{"compound": "SnSeS", "system": "sheet", "method": "WC", "computed E_g [eV]": 0.8}
{"compound": "Mo3WS4Se4", "space_group": "R3m", "system": "sheet, 2 layers", "method": "r²SCAN+D3(BJ)", "computed E_g [eV]": 0.9}
{"compound": "InAs", "system": "(001) film, about 14 Å thick", "method": "DFT (LDA)", "computed E_g [eV]": 0.0}
{"compound": "3C-SiC", "space_group": "F-43m", "system": "(110) surface, 10.8 Å film, hydrogen-capped", "method": "HSE06@PBE", "computed E_g [eV]": 2.8, "experiment": "bulk SiC (3C, F-43m): band gap 2.36 eV (300 K)"}
{"compound": "CaZnF₄(010) surface", "space_group": "Cmmm, no. 65", "system": "10.6 Å thick", "method": "vdW-DF-cx", "computed E_g [eV]": 4.7}
{"compound": "rock-salt PbS(001) surface", "space_group": "Fm-3m, no. 225", "system": "8.8 Å thick", "method": "DFT (PBE)", "computed E_g [eV]": 0.9, "experiment": "bulk PbS (galena, Fm-3m): band gap 0.4 eV"}
{"compound": "ordered Hf₀.₅Zr₀.₅O₂(100) surface", "space_group": "Pmmn, no. 59", "system": "7.1 Å thick", "method": "HSE06@PBE", "computed E_g [eV]": 5.4}
{"compound": "ordered Mg₀.₅Zn₀.₅O(11-20) surface", "space_group": "R3m, no. 160", "system": "4.9 Å thick", "method": "HSEsol", "computed E_g [eV]": 3.6, "experiment": "Mg0.5Zn0.5O (alloy): band gap 4.5 eV (film)"}
{"compound": "β-Li₅AlO₄(010) surface", "system": "9.6 Å thick", "method": "PBE0@PBE", "computed E_g [eV]": 5.3}
{"compound": "α-GeSe", "space_group": "Pnma, no. 62", "method": "rev-vdW-DF2", "computed E_g [eV]": 0.6, "experiment": "band gap 1.0 eV (single crystal, optical absorption)"}
{"compound": "Li₂PdO₂(010) surface", "space_group": "Immm, no. 71", "system": "7.6 Å thick", "method": "HSE06@PBE", "computed E_g [eV]": 2.9}
{"compound": "TiSi", "system": "(010) film, ca. 13 Å thick, outermost titanium exchanged for zirconium", "method": "LDA (VWN)", "computed E_g [eV]": 0.0}
{"compound": "chalcopyrite CdGeP₂", "space_group": "I-42d, no. 122", "method": "HSE06@PBE", "computed E_g [eV]": 1.6, "experiment": "band gap 1.8 eV (0 K)"}
{"compound": "Cd3ZnS2Se2", "space_group": "Cm", "system": "(010) surface, 8.3 Å film", "method": "DFT (PBEsol)", "computed E_g [eV]": 1.8}
{"compound": "ordered Cd₀.₅Mg₀.₅Cl₂", "system": "sheet", "method": "DFT (PBE)", "computed E_g [eV]": 4.2}
{"compound": "roquesite (CuInS₂)", "system": "(110) surface plane, 9.9 Å thick", "method": "hybrid DFT (HSE06)", "computed E_g [eV]": 1.6, "experiment": "bulk CuInS2 (chalcopyrite, I-42d): band gap 1.5 eV"}